{"compound": "FeB-type TiSi", "space_group": "Pnma", "system": "+2.4% biaxial strain in the (001) plane", "method": "PBEsol", "remark": "doubtful", "N(E) within ~0.2 eV of EF [states/eV per atom]": 0.302}
{"compound": "PtZrTiS6", "system": "2D sheet, in-plane εxx = εyy = +3%", "method": "WC", "computed smallest direct gap [eV]": 1.306}
{"compound": "ordered GaTe0.5Se0.5", "space_group": "P-3m1", "system": "-1.2% strain applied along the [0001] axis", "method": "MACE-MPA-0+D3(BJ) (machine-learned potential)", "volume [Å3/atom]": 26.8}
{"compound": "ordered Cs0.5Li0.5Te", "space_group": "P63/mmc", "method": "MACE-MPA-0 (machine-learned potential)", "ΔHf [eV per atom]": -0.72}
{"compound": "MgZnSSe", "space_group": "P3m1", "method": "PBEsol", "softest optical mode frequency at q = 0 (negative if unstable) [1/cm]": 39.07, "average high-frequency dielectric constant": 5.484, "static refractive index n(0) averaged over directions": 2.342}
{"compound": "Pb3SSeTe", "space_group": "Imm2", "method": "PBE", "electron effective mass [m₀]": 0.58}
{"compound": "Mg3CdZn2O6", "space_group": "Cm", "system": "(001) biaxial strain, ε = -2%", "method": "SevenNet-0 (machine-learned potential)", "E(ε) − E(0) [meV atom⁻¹]": 5.099, "mean in-plane stress σ∥ (positive = tensile) [GPa]": -3.161}
{"compound": "Na3Cl2I", "space_group": "P-3m1", "system": "+0.8% biaxial strain in the (0001) plane", "method": "HSE06@PBE", "computed smallest direct gap [eV]": 3.895}
{"compound": "ordered FeS0.75Te0.25", "space_group": "P4mm", "system": "(001) biaxial strain, ε = +3%", "method": "LDA", "remark": "doubtful", "N(E) within ~0.2 eV of EF [states/eV per atom]": 0.625}
{"compound": "rock-salt YSe", "space_group": "Fm-3m", "system": "+2.4% biaxial strain in (001), no Poisson relaxation", "method": "PBEsol", "remark": "without LO-TO splitting", "highest phonon wavenumber at q = 0 (without LO–TO splitting) [1/cm]": 214}
{"compound": "Mn2AsBr", "space_group": "P3m1", "system": "external pressure of 2 GPa", "method": "LDA", "remark": "doubtful: it relaxed to a cell whose proportions differ from the given one's by over 8%", "computed Eg [eV]": 0.00}
{"compound": "GaAs", "system": "+1.5% shear, axes [110] and [001]", "method": "PBEsol", "orientationally averaged effective hole mass (harmonic average) [m₀]": 0.065, "E(ε) − E(0) [meV atom⁻¹]": 0.881, "shear component of the stress tensor [GPa]": 0.827, "observed": "unstrained GaAs (F-43m): hole mass 0.5 m_e (298 K)"}
{"compound": "rutile SnO2", "space_group": "P42/mnm", "system": "+3% biaxial strain in (001), no Poisson relaxation", "method": "PBE", "mean distance to the closest neighbouring atom [Å]": 2.104, "minimum distance from O to its nearest neighbors [Å]": 2.104, "distance from O to its farthest first-shell neighbor [Å]": 2.166}
{"compound": "Ba2ScMn3O8", "space_group": "P4/mmm", "method": "PBE+U", "ΔHf [eV per atom]": -2.64}
{"compound": "RbBSe3", "space_group": "P21/c", "system": "+1.6% biaxial strain in the (100) plane", "method": "PBE", "electron effective mass [m₀]": 0.83}
{"compound": "Pb6C5Ge", "space_group": "P3m1", "method": "rev-vdW-DF2", "ΔHf [eV per atom]": 1.31}
{"compound": "YSc2InN4", "space_group": "R3m", "system": "-3.6% biaxial strain in the (0001) plane", "method": "r²SCAN", "electron effective mass [m₀]": 0.39}
{"compound": "BaSr2Hf3O9", "space_group": "P-3m1", "method": "r²SCAN", "ΔHf [eV per atom]": -3.73}
{"compound": "CSi7", "space_group": "Amm2", "system": "-1.2% biaxial strain in the (100) plane", "method": "MACE-MPA-0 (machine-learned potential)", "volume [Å3/atom]": 17.4}
{"compound": "TaNi3", "space_group": "Pmmn", "method": "r²SCAN", "N(E) within ~0.2 eV of EF [states/eV per atom]": 0.590}
{"compound": "B2 RuAl", "system": "external pressure of 3 GPa", "method": "LAK", "volume [Å3/atom]": 13.4, "observed": "RuAl (Pm-3m) at ambient pressure: volume 13.39 Å³/atom (diffraction)"}
{"compound": "HfV3Si4", "space_group": "Pm", "method": "PET-OMAD-S (machine-learned potential)", "volume [Å3/atom]": 13.9}
{"compound": "NbReGe2Si2", "space_group": "Cm", "system": "-1% biaxial strain in the (001) plane", "method": "PBEsol", "distance from Ge to its farthest first-shell neighbor [Å]": 2.713, "(001) out-of-plane strain [%]": 0.603}
{"compound": "IrCuSbAs", "space_group": "P3m1", "method": "PBEsol", "N(E) within ~0.2 eV of EF [states/eV per atom]": 0.635, "average Fermi velocity [10⁵ m/s]": 5.243}
{"compound": "Au3Bi2", "space_group": "P-3m1", "method": "PW91", "N(E) within ~0.2 eV of EF [states/eV per atom]": 0.480}
{"compound": "Ag3Cu2In", "space_group": "P-6m2", "method": "SCAN", "remark": "doubtful: it includes the strain energy of another functional's geometry", "ΔHf [eV per atom]": 0.14}
{"compound": "Zn3V2O8", "space_group": "Cmce", "system": "+0.8% biaxial strain in the (100) plane", "method": "SevenNet-0+D3(BJ) (machine-learned potential)", "E(ε) − E(0) [meV atom⁻¹]": 0.845, "mean in-plane stress σ∥ (positive = tensile) [GPa]": 1.482}
{"compound": "HfSSe", "system": "2D sheet", "method": "r2SCAN+rVV10", "computed Eg [eV]": 1.16}
{"compound": "ordered Sn0.25Si0.75", "space_group": "P-4m2", "system": "+2.25% strain applied along the [110] axis", "method": "PET-OMat-S (machine-learned potential)", "volume [Å3/atom]": 24.0}
{"compound": "SiC", "space_group": "P-6m2", "method": "HSE06", "computed smallest direct gap [eV]": 2.733, "observed": "SiC (cubic, F-43m): smallest direct gap 6.0 eV (300 K)"}
{"compound": "WMo7", "space_group": "P2/m", "system": "+1.6% biaxial strain in the (100) plane", "method": "revPBE", "N(E) within ~0.2 eV of EF [states/eV per atom]": 0.637}
{"compound": "ordered GaSe0.25S0.75", "space_group": "P3m1", "system": "(0001) biaxial strain, ε = -1.6%", "method": "PBE+D3(BJ)", "(0001) out-of-plane strain [%]": 0.858}